First-principles data

TiW₂Ta₂ (Cm), uniaxial strain ∥ [001]: -1.2% by PET-OMat-S (machine-learned potential) → energy difference ΔE with respect to the unstrained lattice 1.053 meV atom⁻¹, uniaxial stress σ (positive in tension) -1.708 GPa
AuO₂F₆ (P1̄), ε_biax = +3% in the (001) plane by r²SCAN+D3(BJ) (remark: doubtful: the average over energy may be far from the value at the Fermi level itself, and can even change the other way) → electronic density of states near the Fermi level (within about 0.2 eV) 0.776 states/eV per atom
PtPb3P2 (P1) by HSE06 → computed E_g 0.00 eV
ordered Cd₀.₄Zn₀.₆O (Imm2), with the lattice vectors of Mg₂Zn₃O₅ by r2SCAN → computed E_g 0.48 eV; vs experimental value: Cd0.4Zn0.6O (alloy, wurtzite, P63mc): optical gap = 2.95 eV (direct, electrodeposited polycrystalline film, optical transmission)
RbAu₃PI (P3m1) by PBEsol → unit-cell edge length a 5.872 Å, c lattice constant 6.239 Å, calculated density 7.436 g/cm3, ⟨d_NN⟩ 2.591 Å
Tb3Bi3V2O14 (R-3m) by PBE+U → unit-cell edge length a 7.308 Å, c lattice constant 19.63 Å
Ca₂TiSnO₆ (Pmm2) by PBE → atomic volume 13.1 Å^3/atom
CoAl (C2/m), spin-polarized, FM by PBEsol → magnetic moment 0.14 Bohr magnetons per atom
CaMgNH (I4₁md), ε_biax = +1.5% in the (100) plane by GW (G0W0 from PBE) → computed E_g 2.54 eV
H2MnO2, sheet, +1% biaxial strain in its plane by PBEsol → ionization potential 1.77 eV
ordered HgSe₀.₂₅Te₀.₇₅ (I4̄2m) by PBE (remark: doubtful: it includes the strain energy of another functional's geometry) → formation energy -0.17 eV per atom
Ca2NiWO6 (I4/m) by PBE → hole eff. mass (directional harmonic avg.) 0.736 m₀, maximum spin magnetic moment on a single atom 1.573 μ_B; vs experimental value: Ca2NiWO6 (P21/c): ordered moment = 1.94 μB (for Ni, 10 K, neutron powder diffraction)